{"formula": "Hf4CoPt", "sg": "I422", "xc": "r²SCAN", "volume [Å3/atom]": 19.0}
{"formula": "GaSiO3", "sg": "I41/a", "xc": "HSE06", "theoretical band gap Eg [eV]": 4.61}
{"formula": "coesite (SiO2)", "sg": "C2/c", "lab value": "Grüneisen parameter = 0.41 (coesite); SiO2 (amorphous, fused silica): linear thermal expansion coefficient = 0.55 10⁻⁶/K (mean)", "xc": "r2SCAN, quasi-harmonic to first order", "average linear CTE at room temperature (r2SCAN) [ppm/°C]": 1.1, "r²SCAN mean coefficient of linear thermal expansion (CLTE) between 300 and 1000 K [ppm/°C]": 2.4, "r2SCAN Grüneisen parameter γ at room temperature": 0.16, "constant-volume thermal pressure coefficient at room temperature from the r2SCAN functional [MPa/K]": 0.35}
{"formula": "Cd2TeS", "sg": "P3m1", "xc": "HSE06", "theoretical band gap Eg [eV]": 0.89}
{"formula": "FeGa2Al6", "sg": "P-62m", "xc": "r²SCAN", "ratio of the two largest principal plasma energies (smaller/larger)": 0.43, "total solar absorptance of a smooth, flat surface [%]": 33, "daylight transmittance at a film thickness of 10 nm [%]": 6.3, "plasmonic FOM (−Re ε/Im ε) at 555 nm": 0.00, "reflectance at 555 nm [%]": 68, "absolute reflectance anisotropy between polarizations at 555 nm [points]": 2}
{"formula": "GaAl2As3", "sg": "Cc", "xc": "r2SCANh", "theoretical smallest direct gap [eV]": 2.57, "theoretical band gap including spin-orbit coupling [eV]": 2.13, "volumetric mass density [g/cm^3]": 4.25, "formation energy with respect to competing phases [meV/atom]": 4}
{"formula": "α-Ta2C", "xc": "r²SCAN", "shear modulus μ [GPa]": 149, "elastic modulus (E) [GPa]": 377}
{"formula": "La2Au", "sg": "Pnma", "xc": "r²SCAN", "volumetric mass density [g/cm^3]": 8.58, "formation energy with respect to competing phases [meV/atom]": -13, "cohesive energy Ec [eV atom⁻¹]": 4.39, "DOS at the Fermi level [per eV per atom]": 0.89}
{"formula": "CuIn3Sb2Te2", "sg": "P-4m2", "xc": "Meep, on r2SCAN+rVV10 with the gap of HSE06", "wire-grid polarizer extinction ratio at 193 nm [dB]": 15.7, "wire-grid polarizer transmittance at 193 nm [%]": 29}
{"formula": "CaPdSn", "sg": "Pnma", "xc": "r2SCAN+rVV10", "formation energy [eV atom⁻¹]": -0.85}
{"formula": "Cd2TeSe", "sg": "R3m", "xc": "r²SCAN", "lattice thermal conductivity along the most conductive direction at room temperature (BTE, r2SCAN) [W m-1 K-1]": 4.34}
{"formula": "Zr10Sn3Bi3", "sg": "P-62m", "xc": "r2SCAN, for the best-conducting or the mean polarisation", "remark": "above a zero of ε1 at 1.20 eV that is too damped to count", "lowest plasmon energy for the most conductive or the average polarisation [eV]": 17.01}
{"formula": "TiSnTe4", "sg": "Cmc21", "xc": "HSE06+D3", "theoretical band gap Eg [eV]": 0.40}
{"formula": "Hf2TiC2", "sg": "C2/m", "xc": "r2SCAN, harmonic", "maximum phonon frequency (r2SCAN) [cm^-1]": 656, "r2SCAN frequency of the softest cell-doubling mode (imaginary shown as negative) [cm^-1]": 71, "upper bound over lower bound of the lowest forbidden phonon frequency range (DFT-r2SCAN, 1 if there is none)": 1.06, "volumetric heat capacity at 298 K in the harmonic approximation (r2SCAN) [MJ/(m³·K)]": 2.308}
{"formula": "Li3NbS4", "sg": "P-43m", "xc": "r²SCAN", "magnetization M [μB/atom]": 0.00}
{"formula": "Pd3Bi2S2", "sg": "I213", "xc": "r²SCAN", "volumetric mass density [g/cm^3]": 9.02, "formation energy with respect to competing phases [meV/atom]": -2, "cohesive energy Ec [eV atom⁻¹]": 3.64, "DOS at the Fermi level [per eV per atom]": 0.22}
{"formula": "LiCoMnO4", "sg": "P4122", "xc": "r²SCAN", "formation energy [eV atom⁻¹]": -1.93}
{"formula": "LaSc4Pd5", "sg": "P4/mmm", "xc": "GGA-PBEsol", "ρel-ph (T = 300 K, lowest-resistivity direction) [micro-ohm cm]": 13.90, "ratio of the largest to the smallest principal resistivity": 4.87, "resistivity due to phonon scattering at 77 K, calculated with Ziman's formula [micro-ohm cm]": 3.87, "phonon-limited TCR at room temperature [% per K]": 0.347, "τ_Drude(300 K) [fs]": 11.2, "ħω_p (PBEsol) [eV]": 4.80}
{"formula": "trirutile-type MgTa2O6", "lab value": "volume = 11.38 Å³/atom (diffraction)", "xc": "HSEsol", "volume [Å3/atom]": 11.2}
{"formula": "ErBiCl6(101)", "sg": "Amm2", "xc": "r2SCAN+rVV10", "surface energy γ [J m-2]": 0.26}
{"formula": "Hf3ZrO8", "sg": "I-42m", "xc": "r²SCAN", "κ_lat along the a axis at room temperature from the phonon Boltzmann equation in r2SCAN [W m-1 K-1]": 3.27, "κph(300 K) parallel to b from the Peierls–Boltzmann equation at the r²SCAN level [W m-1 K-1]": 3.27, "phonon thermal conductivity along the c axis at room temperature from r2SCAN Boltzmann transport calculations [W m-1 K-1]": 2.87, "MFP below which phonons contribute 50% of κ_lat at room temperature (r²SCAN, BTE) [nm]": 1.3, "average LTC at room temperature excluding isotope scattering, from r2SCAN Boltzmann transport calculations [W m-1 K-1]": 3.14, "four-phonon contribution to the total scattering rate of heat-carrying phonons at room temperature (BTE, r2SCAN) [%]": 16.0}
{"formula": "NbPdSi", "sg": "Pnma", "xc": "r²SCAN", "highest Γ-point phonon frequency without LO–TO splitting [cm^-1]": 387, "lowest optic-mode frequency ω_opt,min [cm^-1]": 103, "root-mean-square vibrational frequency [cm^-1]": 239.1}
{"formula": "YCu4Si2(151)", "sg": "Cmmm", "xc": "r²SCAN", "surface energy γ [J m-2]": 1.53}
{"formula": "kesterite Cu2MgSnSe4", "xc": "r²SCAN", "B0 [GPa]": 59}